Simulation summary

formula; space group; case; theory; remark; result; lab value
PtSSe; P-3m1; In_{Pt}, 1 in 8; rSCAN; doubtful: it includes the strain energy of another functional's geometry; substitution energy 0.17 eV; -
Hf₂Cr₃Mn; R-3m; neutral V_{Cr}, 24-atom cell; r2SCAN; -; near-Fermi-level density of states (DOS, window half-width ≈ 0.4 eV) 0.866 states/eV per atom; -
Zr₂Fe₃Rh; P6₃/mmc; neutral V_{Fe}, 36-atom cell; r2SCAN; doubtful; "near-Fermi-level density of states (DOS, window half-width ≈ 0.4 eV) 0.862 states/eV per atom; near-EF spin polarization 7.74 %; total spin magnetic moment of the cell 9.069 Bohr magnetons; max. atomic spin moment ms 2.743 Bohr magnetons"; -
PdPtSb₂; P-3m1; (10-10) surface plane, 7.1 Å film; v2-sregTM; -; near-Fermi-level density of states (DOS, window half-width ≈ 0.2 eV) 0.684 states/eV per atom; -
2H-InAs; -; Si_{In}, 1 in 18; HSE06; -; "calculated largest energy gap near the Fermi level 0.316 eV; calculated E_gap (HOMO-LUMO) 0.000 eV"; InAs (wurtzite, P63mc): band gap = 0.44 eV (nanostructure, 300 K, polarized photocurrent spectroscopy)
BaBrI; P-62m; -; DD-RSH-CAM; -; calculated band gap Eg 5.09 eV; BaBrI (Pnma): optical gap = 5.3 eV (78 K)
CoNi₂Cu; R-3m; -; r2SCAN+rVV10; -; cell volume per atom 10.7 A^3/atom; -
PdNi₂Au₃Sn₆; P-3m1; (10-10) surface plane, 3.6 Å film; HSE06; -; near-Fermi-level density of states (DOS, window half-width ≈ 0.2 eV) 0.459 states/eV per atom; -
Ga₂AlNP₂; I-4m2; (100) surface plane, 7.3 Å film; PBEsol; -; ionisation energy 5.15 eV; -
FeRh₄Si₂; R-3m; Zn_{Fe}, 1 in 4; r2SCAN; -; "cell length a 4.062 Å; c 20.00 Å; mean dopant-site bond length (CN = 8) 2.509 Å; lattice volume change on a per-atom basis -0.164 %"; -
rhombohedral BiFeO3; R3c; Re substituting for Fe, 1 in 8; PBEsol; -; substitution energy 0.74 eV; -
Sn₂Si₄CGe₅; R3; Sb_{Sn} (next to 4 Ge), 12.5% Sb; HSE06; -; near-Fermi-level density of states (DOS, window half-width ≈ 0.4 eV) 0.157 states/eV per atom; -
TaVSi; P-62m; -; LDA; -; "near-Fermi-level density of states (DOS, window half-width ≈ 0.4 eV) 0.983 states/eV per atom; near-EF spin polarization -0.65 %; max. atomic spin moment ms 0.140 Bohr magnetons"; -
Hf₂Zr₂S₅Te₃; P1; -; rev-vdW-DF2; -; near-Fermi-level density of states (DOS, window half-width ≈ 0.4 eV) 0.209 states/eV per atom; -
Li₂ZnSiS₄; I-4; (100) surface plane, 13.8 Å film; HSE06; -; electron affinity (EA) 2.99 eV; -
CrRu₃; P6₃/mmc; (0001) surface plane, 8.4 Å film; PBEsol; -; near-Fermi-level density of states (DOS, window half-width ≈ 0.2 eV) 1.091 states/eV per atom; -
Ca₂Pd₃Sb; P6₃/mmc; (10-10) surface plane, 9.7 Å film; PBEsol; -; surface energy σ 1.11 J/m2; -
SnGe₃Se₃S; Amm2; -; r2SCAN; -; cell volume per atom 23.5 A^3/atom; -
Ca₃Ag₂Al₉; C2/m; neutral Caᵢ, 28-atom cell, from the pure elements; MS-PBEl; doubtful: it includes the strain energy of another functional's geometry; defect formation energy 2.45 eV; -
YAlGe; I4/mmm; Ga_{Al}, 1 in 10; PBEsol; -; substitution energy 0.09 eV; -
ScGaAlN3; Cmc21; neutral Sc-on-Al antisite, 24-atom cell, from the pure elements; LAK; doubtful: it includes the strain energy of another functional's geometry; defect formation energy 0.20 eV; -
MgAg₈In₂; C2/m; -; LDA; -; near-Fermi-level density of states (DOS, window half-width ≈ 0.4 eV) 0.281 states/eV per atom; -
In₄GaP₄Sb; Imm2; -; HSE06; -; calculated band gap Eg 0.84 eV; -
HfRuCo₂B; P2/m; Al_{B}, 1 in 6; PBEsol; -; "cell length a 3.894 Å; b-axis lattice constant 3.896 Å; c 4.097 Å; mean dopant-site bond length (CN = 6) 2.153 Å; lattice volume change on a per-atom basis 3.885 %"; -